SrPd<sub>2</sub>As<sub>2</sub> (I4/mmm) (at 4 gigapascals) was studied in DFT-LDA, where its V/N equals 18.3 Å³ per atom.
In experiments on KCaCO3F (P-6m2), a = 5.101, c = 4.455 Å (295 K, diffraction). KCaCO<sub>3</sub>F (P-6m2) was studied in r2SCAN meta-GGA, where its lattice parameter a equals 5.086 Å, its lattice parameter c equals 4.468 Å, its volumetric mass density equals 2.624 g/cm3, its average nearest-neighbor distance equals 1.772 Å, its distance from potassium to the closest atom in its first coordination shell equals 2.775 Å and its first-shell K bond distance (max.) equals 2.936 Å.
TiS2 (P63/mmc) (-1.5% uniaxial strain along [0001]) was studied in rVV10, where its lowest Γ-point phonon frequency excluding acoustic modes (imaginary reported as negative) equals 27.17 cm-1.
WSeTe (Pm) was studied in optB88-vdW, where its electronic density of states near the Fermi level (within about 0.4 eV) equals 0.282 states/eV per atom.
Within DFT (PBE), RuRhCo8 (P3m1) is found to have an enthalpy of formation of 0.07 eV per atom.
ZrSn<sub>3</sub>S<sub>6</sub>Te<sub>2</sub> (Cm) ((001)-plane biaxial strain: +3.6%) was studied in r2SCAN meta-GGA, where its electronic density of states near the Fermi level (within about 0.4 eV) equals 0.196 states/eV per atom.
Within rev-vdW-DF2, Sn<sub>2</sub>OH<sub>2</sub> (C2/m) (+1.5% biaxial strain parallel to (010), zero out-of-plane strain) is found to have an average nearest-neighbor distance of 2.003 Å, a distance from tin to the closest atom in its first coordination shell of 1.920 Å and a first-shell Sn bond distance (max.) of 2.193 Å.
Within DFT (PBEsol), OsFeSb<sub>3</sub>As (Pm) (-1.5% strain applied along the [010] axis) is found to have a total energy per atom referenced to zero strain of 2.706 meV atom⁻¹ and a uniaxial stress (tension positive) of -3.203 GPa.
Ta<sub>3</sub>CrN<sub>4</sub> (C2/m) (at 10 gigapascals) was studied in DFT (PBEsol), where its net magnetic moment μ equals 0.00 μB/atom.
Within RPBE, NiCu<sub>2</sub> (Fm-3m) is found to have a lowest Γ-point phonon frequency excluding acoustic modes (imaginary reported as negative) of 177.3 cm-1.
Within SevenNet-0 (machine-learned potential), Pt<sub>8</sub>Al<sub>2</sub>Te (P4/mmm) is found to have a modulus of rigidity (Hill average) of 22.59 GPa, a Hill Young's modulus E<sub>H</sub> of 64.49 GPa, a C11 of 208.2 GPa, a C12 of 144.7 GPa, a C13 of 119.8 GPa and a C33 of 168.8 GPa.
ZrMoCN (P-3m1) was studied in r2SCAN meta-GGA, where its computed band gap equals 0.00 eV.
Ta3VS10 (Pm) was studied in DFT (PBE), where its hole effective mass (harmonic mean over directions) equals 1.590 mₑ.
MnSnCl<sub>6</sub> (R3) (+3% biaxial strain parallel to (0001), zero out-of-plane strain) was studied in rev-vdW-DF2 (remark: doubtful), where its hole effective mass (harmonic mean over directions) equals 5.186 mₑ.
Within PBE+U, Gd<sub>2</sub>Mo<sub>4</sub>Si<sub>3</sub>C<sub>3</sub> (Cmcm) is found to have a lattice parameter a of 9.563 Å, a cell parameter along the b axis of 5.449 Å and a lattice parameter c of 13.28 Å.
ZrTi3O8 (P2/m) was studied in DFT (PBEsol), where its V/N equals 10.9 Å³ per atom.
Ti<sub>2</sub>Pt<sub>3</sub>S<sub>2</sub>Se<sub>8</sub> (P-3m1) was studied in DFT-LDA, where its electronic density of states near the Fermi level (within about 0.4 eV) equals 0.346 states/eV per atom.
Within MACE-MPA-0 (machine-learned potential), LuBiAl<sub>2</sub>O<sub>6</sub> (P4/mmm) (at 2.5 gigapascals) is found to have a V/N of 10.3 Å³ per atom.
In experiments on In3PAs2 (alloy, F-43m), the band gap is 0.7 eV (0 K, transmission edge and photoluminescence). Within TPSS, In<sub>3</sub>PAs<sub>2</sub> (P3m1) is found to have a computed band gap of 0.00 eV.
When NaV2O5 (Pmmn) is measured, the volume is 12.25 Å³/atom (295 K, diffraction). NaV<sub>2</sub>O<sub>5</sub> (Pmmn) was studied in r2SCAN meta-GGA, where its V/N equals 12.2 Å³ per atom.
Within DFT (PBE), a sheet of VSeTe (+0.75% uniaxial strain in its plane, at right angles to a shortest lattice vector) is found to have a net magnetic moment μ of 0.31 μB/atom.
Within DFT (PBEsol), Al4PSb3 (Pmm2) (+2% biaxial strain in the (001) plane) is found to have a V/N of 27.3 Å³ per atom.
Within SevenNet-0 (machine-learned potential), Cu2ZnSnO4 (P-3m1) (+2.25% biaxial strain in the (0001) plane, other dimensions held) is found to have a total energy per atom referenced to zero strain of 8.162 meV atom⁻¹ and a mean in-plane normal stress in the tension-positive convention of 4.031 GPa.
Ga2S2Te (I41md) was studied in HSE06@PBE, where its computed E<sub>g</sub>^dir equals 2.995 eV.